DFT results

Task: estimate the DFT-LDA result for KSc₃VP₄ (P4̄3m).
Answer: lattice constant a 6.133 Å

Q: What does GGA-PBEsol give for tin incorporated on the indium sublattice (Sn_In) (site 1 of 2) in InGa₂N₃ (P3m1) (1 in 6)?
A: The lattice constant a is 3.287 Å, the lattice constant c is 16.29 Å, the mean distance from the doped site to its 4 nearest neighbours is 2.054 Å and the change in volume per atom is 0.079 %.

Task: estimate the GGA-PBE result for bromine incorporated on the sulfur sublattice (Br_S) in wurtzite ZnS (under -0.5% of biaxial strain in the (0001) plane, 25% Br).
Answer: lattice constant a 3.827 Å, lattice constant c 6.971 Å, mean distance from the doped site to its 4 nearest neighbours 2.779 Å and change in volume per atom 10.20 %

Task: estimate the GGA-PBEsol result for selenium incorporated on the phosphorus sublattice (Se_P) (5-fold site) in AgP₂ (P2₁/c) (1 in 16).
Answer: lattice constant a 6.276 Å, lattice constant b 5.070 Å, lattice constant c 7.769 Å, mean distance from the doped site to its 5 nearest neighbours 2.636 Å and change in volume per atom 2.062 %

Q: What does GGA-PBEsol give for Si5CGe4 (Imm2)?
A: The lattice constant a is 3.739 Å, the lattice constant b is 18.89 Å, the lattice constant c is 5.284 Å, the density is 3.941 g/cm³, the mean distance to the nearest neighbour is 2.207 Å and the shortest distance between two atoms is 1.915 Å.

Q: What does GGA-PBE give for hexagonal V₅Si₃?
A: The lattice constant a is 7.116 Å and the lattice constant c is 4.835 Å.
Experiment gives V5Si3 (P63/mcm) a = 7.121, c = 4.832 Å (Mn5Si3 type).

Task: estimate the GGA-PBEsol result for 2H-SiC (P63mc).
Answer: lattice constant a 3.081 Å and lattice constant c 5.057 Å
Experiment gives it a = 3.082, c = 5.039 Å (α, hexagonal).

Task: estimate the GGA-PBEsol result for Pt₄GeSi (C2/m).
Answer: lattice constant a 7.270 Å, lattice constant b 3.928 Å, lattice constant c 7.292 Å, density 15.38 g/cm³, mean distance to the nearest neighbour 2.457 Å and β of the conventional cell 114.0 °

Q: What does GGA-PBE give for LuNi₂B₂C (I4/mmm)?
A: The lattice constant a is 3.472 Å, the lattice constant c is 10.57 Å, the density is 8.495 g/cm³, the mean distance to the nearest neighbour is 1.849 Å and the shortest distance between two atoms is 1.491 Å.
Experimentally, it has a = 3.463 Å (298 K).

Task: estimate the GGA-PBEsol result for D022 VPt₃ (I4/mmm).
Answer: lattice constant a 3.842 Å, lattice constant c 7.824 Å, density 18.29 g/cm³, mean distance to the nearest neighbour 2.717 Å and shortest distance between two atoms 2.717 Å
Experiment gives it a = 3.846, c = 7.796 Å.

Q: What does GGA-PBEsol give for TiLi (Pm3̄m)?
A: The lattice constant a is 3.139 Å, the density is 2.943 g/cm³, the mean distance to the nearest neighbour is 2.718 Å and the mean distance from Ti to its 8 nearest neighbours is 2.718 Å.

Q: What does r2SCAN meta-GGA give for Ge substituting for In (site 3 of 3) in In3Al3AsSb5 (Pmm2) (1 in 6)?
A: The lattice constant a is 4.400 Å, the lattice constant b is 4.491 Å, the lattice constant c is 18.68 Å, the mean distance from the doped site to its 4 nearest neighbours is 2.649 Å and the change in volume per atom is -0.708 %.

Q: What does GGA-PBE give for monoclinic Cr3Se4 (C2/m)?
A: The lattice constant a is 13.32 Å, the lattice constant b is 3.675 Å, the lattice constant c is 6.433 Å, the density is 5.595 g/cm³, the mean distance to the nearest neighbour is 2.548 Å and the β of the conventional cell is 117.2 °.
Experiment gives it b = 3.607 Å (diffraction, on the paper's own axes) and a density of 5.818 g/cm³ (monoclinic, NiAs-related, X-ray density, X-ray diffraction).

Q: What does GGA-PBEsol give for zirconium incorporated on the hafnium sublattice (Zr_Hf) in HfNb₂CN₂ (P3̄m1) (1 in 4)?
A: The lattice constant a is 3.146 Å, the lattice constant c is 7.710 Å, the mean distance from the doped site to its 6 nearest neighbours is 2.250 Å and the change in volume per atom is 0.225 %.

Task: estimate the GGA-PBEsol result for sulfur incorporated on the selenium sublattice (S_Se) (next to 3 Pt) in PdPtTe₂Se₂ (P3m1) (25% S).
Answer: lattice constant a 3.887 Å, lattice constant c 9.735 Å, mean distance from the doped site to its 3 nearest neighbours 2.505 Å and change in volume per atom -1.819 %

Q: What does GGA-PBE give for HfZrTiN₃ (C2)?
A: The lattice constant a is 5.489 Å, the lattice constant b is 9.499 Å and the lattice constant c is 3.170 Å.

Task: estimate the GGA-PBE result for indium incorporated on the titanium sublattice (In_Ti) in TiSi₅C₆ (P3m1) (1 in 4).
Answer: lattice constant a 3.131 Å, lattice constant c 15.70 Å, mean distance from the doped site to its 4 nearest neighbours 2.172 Å and change in volume per atom 0.951 %

Q: What does GGA-PBE give for Al substituting for Zn (site 2 of 2) in MgZn3O4 (Amm2) (1 in 12)?
A: The lattice constant a is 3.289 Å, the lattice constant b is 7.959 Å, the lattice constant c is 7.867 Å, the mean distance from the doped site to its 4 nearest neighbours is 1.813 Å and the change in volume per atom is -0.210 %.

Task: estimate the r2SCAN meta-GGA result for Pd₅TlAs (P4/mmm).
Answer: lattice constant a 4.037 Å and lattice constant c 7.116 Å
In experiments on it, a = 4.001, c = 7.043 Å (powder XRD).

Q: What does GGA-PBE give for molybdenum incorporated on the titanium sublattice (Mo_Ti) in TiNbRu₂ (Fm3̄m) (25% Mo)?
A: The lattice constant a is 6.260 Å, the mean distance from the doped site to its 8 nearest neighbours is 2.762 Å and the change in volume per atom is 0.191 %.

Q: What does GGA-PBE give for N substituting for O (site 2 of 3) in thortveitite-type In2Ge2O7 (C2/m) (14.3% N)?
A: The lattice constant a is 6.795 Å, the lattice constant b is 9.084 Å, the lattice constant c is 5.071 Å, the mean distance from the doped site to its 2 nearest neighbours is 1.830 Å and the change in volume per atom is 1.633 %.

Q: What does GGA-PBE give for Ge₃Si₃N₈ (Imm2)?
A: The lattice constant a is 5.680 Å, the lattice constant b is 5.705 Å and the lattice constant c is 8.053 Å.

Task: estimate the r2SCAN meta-GGA result for germanium incorporated on the silicon sublattice (Ge_Si) in TaSi₂ (P3₂12) (1 in 18).
Answer: lattice constant a 4.791 Å, lattice constant c 6.571 Å, mean distance from the doped site to its 14 nearest neighbours 2.866 Å and change in volume per atom 0.612 %

Q: What does GGA-PBEsol give for hafnium incorporated on the tantalum sublattice (Hf_Ta) in BaTa₃O₆ (R3m) (16.7% Hf)?
A: The lattice constant a is 12.19 Å, the lattice constant c is 2.866 Å, the mean distance from the doped site to its 6 nearest neighbours is 2.186 Å and the change in volume per atom is 0.972 %.

Task: estimate the GGA-PBEsol result for N substituting for C in LiC (Immm) (1 in 16).
Answer: lattice constant a 3.526 Å, lattice constant b 4.789 Å, lattice constant c 5.320 Å, mean distance from the doped site to its nearest neighbour 1.216 Å and change in volume per atom -1.441 %

Q: What does GGA-PBE give for arsenic incorporated on the selenium sublattice (As_Se) in chalcopyrite AgGaSe₂ (1 in 16)?
A: The lattice constant a is 6.045 Å, the lattice constant c is 11.29 Å, the mean distance from the doped site to its 4 nearest neighbours is 2.514 Å and the change in volume per atom is -0.116 %.

Q: What does GGA-PBE give for WMoN₂ (P3m1)?
A: The lattice constant a is 2.938 Å and the lattice constant c is 6.358 Å.

Q: What does r2SCAN meta-GGA give for Hf₂Ti₃CN₄ (R3̄m)?
A: The lattice constant a is 3.112 Å and the lattice constant c is 37.69 Å.

Task: estimate the GGA-PBE result for a nanosheet of GeTe.
Answer: lattice constant a 4.242 Å, lattice constant b 6.093 Å, mean distance to the nearest neighbour 2.738 Å, height between the outermost atoms 3.043 Å and mean distance from Te to its 3 nearest neighbours 2.832 Å

Task: estimate the GGA-PBEsol result for a nanosheet of In₂Te₅.
Answer: lattice constant a 4.288 Å, lattice constant b 16.21 Å, mean distance to the nearest neighbour 2.801 Å, height between the outermost atoms 4.108 Å and mean distance from Te to its 3 nearest neighbours 2.906 Å

Q: What does GGA-PBEsol give for LiCoPO4 (I-4)?
A: The lattice constant a is 4.750 Å and the lattice constant c is 7.321 Å.

Q: What does GGA-PBEsol give for YSc₂In₂N₅ (R3̄m)?
A: The lattice constant a is 3.293 Å and the lattice constant c is 39.29 Å.